Formula  Space group  Case  Theory  Remark  Result  experiment
rhombohedral MnCa2Cl6  R-3  -  PBEsol+U+SOC  -  highest spin moment of any atom 4.618 Bohr magnetons; largest single-atom μ_orb (magnitude) 0.001 Bohr magnetons  -
cubic CrInCs2I6  Fm-3m  -  DFT-PBEsol  not the ground state  highest spin moment of any atom 3.076 Bohr magnetons  -
tetragonal ordered Ba0.5Sr0.5FeO3  P4/mmm  -  hybrid DFT (HSE06)  -  highest spin moment of any atom 3.735 Bohr magnetons  -
trigonal MnPbNa2P2O8  P-3m1  -  DFT-PBEsol  -  highest spin moment of any atom 4.477 Bohr magnetons  -
ludlockite Fe4PbAs10O22  -  (001) in-plane biaxial strain of -0.5%  DFT (LDA)  not the ground state  highest spin moment of any atom 4.135 Bohr magnetons  -
cubic Ni3Ta  Pm-3m  at the lattice parameters of TaRh3  DFT-PBEsol  -  highest spin moment of any atom 0.169 Bohr magnetons  -
monoclinic CrAsS4  C2/m  initial symmetry C2/m, configuration 1  hybrid DFT (HSE06)  -  highest spin moment of any atom 2.927 Bohr magnetons  -
trigonal PdCoSrO6  P-31m  -  DFT (r2SCAN)  -  highest spin moment of any atom 1.143 Bohr magnetons  -
hexagonal Mn4BaO7  P63/m  -  HSE12s  not the ground state  highest spin moment of any atom 4.144 Bohr magnetons  -
Mg4VO5  I4/m  spins up-up-down  DFT-PBEsol  -  highest spin moment of any atom 2.510 Bohr magnetons; energy with respect to the calculation started from parallel spins -63.61 meV per V atom  -
triclinic VS3  P-1  [100]–[010] shear strain: +4.5%  r2SCAN+D3(BJ)  -  highest spin moment of any atom 1.136 Bohr magnetons; strain energy 3.635 meV/atom; shearing stress 1.470 GPa  -
monoclinic CrTi2Zr2N5  Cm  up-up-down magnetic order  r2SCAN-L  -  highest spin moment of any atom 2.361 Bohr magnetons  -
monoclinic VHfO4  C2/m  -  DFT-PBEsol  -  highest spin moment of any atom 0.964 Bohr magnetons  -
rhombohedral TiNiO3  R-3  -  DFT-PBEsol  -  highest spin moment of any atom 1.511 Bohr magnetons; relative energy vs. the R32 ordering with 88% heteroatomic pairs -18.57 meV/atom  TiNiO3 (trigonal, R-3): ordered moment = 2.2 μB (for Ni, 4.2 K)
langasite Ba3Fe3Si2TaO14  -  moments aligned in the same direction  DFT-PBEsol  -  highest spin moment of any atom 3.905 Bohr magnetons  -
tetragonal ZnMnLa2As2S2  P-4m2  (100) in-plane biaxial strain of +0.5%  HSEsol  -  highest spin moment of any atom 4.232 Bohr magnetons  -
orthorhombic Cr2O3  Immm  moments aligned in the same direction  DFT (r2SCAN)  -  highest spin moment of any atom 2.431 Bohr magnetons  Cr2O3 (corundum, R-3c): ordered moment = 2.8 μB (for Cr, neutron diffraction)
monoclinic H2MnO2  C2/m  (001) in-plane biaxial strain of -2%  vdW-DF-C09  -  highest spin moment of any atom 4.453 Bohr magnetons; strain energy 3.706 meV/atom; mean in-plane normal stress in the tension-positive convention -3.545 GPa  unstrained H2MnO2 (P-3m1): ordered moment = 4.95 μB (for Mn, at a low temperature)
GdAgOSe  P4/nmm  +1.5% biaxial strain in the (001) plane  PBEsol+SOC  -  highest spin moment of any atom 6.728 Bohr magnetons; largest single-atom μ_orb (magnitude) 0.026 Bohr magnetons  -
monoclinic Cr2FeNaO8  C2/m  -  hybrid DFT (HSE06)  -  highest spin moment of any atom 4.225 Bohr magnetons  -
U2NiZnSn2  P-6m2  +1% biaxial strain in the (0001) plane  DFT-PBEsol  doubtful: the result may have an error that comes from the set-up or the analysis  highest spin moment of any atom 2.006 Bohr magnetons  -
rhombohedral AlCr2YO6  R3  ordered R3 structure with 100% unlike-atom pairs  r2SCAN+rVV10  -  highest spin moment of any atom 2.572 Bohr magnetons  -
triclinic Cu3As2O8  P-1  uniaxial [100] strain of -0.75%  hybrid DFT (HSE06)  not the ground state  highest spin moment of any atom 0.788 Bohr magnetons; strain energy 0.201 meV/atom; stress along the uniaxial loading direction (positive for tension) -0.686 GPa  -
rhombohedral RuLaBa2O6  R-3  -  LAK  -  highest spin moment of any atom 2.086 Bohr magnetons  RuLaBa2O6 (P-1): ordered moment = 1.96 μB (powder, for Ru, neutron diffraction)
MnAl2TiO6  R3  +1% biaxial strain in the (0001) plane, other dimensions held  DFT-PBEsol  not the ground state  highest spin moment of any atom 4.065 Bohr magnetons; strain energy 3.186 meV/atom; mean in-plane normal stress in the tension-positive convention 5.290 GPa  -
C4H16Cl4FeN2  P21/c  -  r2SCAN+rVV10  -  highest spin moment of any atom 3.482 Bohr magnetons  -
Cs3MnO4  I-42m  on the lattice of Cs3ReO4  hybrid DFT (HSE06)  -  highest spin moment of any atom 1.800 Bohr magnetons  -
tetragonal U4Te3O4  I4/mmm  under uniaxial strain of +4.5% in the [001] direction, other dimensions fixed  hybrid DFT (HSE06)  -  highest spin moment of any atom 1.983 Bohr magnetons  -
LaMnSbO6  P312  -1% biaxial strain in the (0001) plane  PBEsol+U  -  highest spin moment of any atom 3.016 Bohr magnetons  -
tetragonal VLaNO  P4/mmm  -  TPSS  -  highest spin moment of any atom 2.351 Bohr magnetons  -
rhombohedral PtMnTe  R3m  -  hybrid DFT (HSE06)  -  highest spin moment of any atom 4.394 Bohr magnetons  -
Ti2Si2CrC5  P3m1  -  DFT (r2SCAN)  -  highest spin moment of any atom 2.207 Bohr magnetons; median energy of optical excitations 1.802 eV  -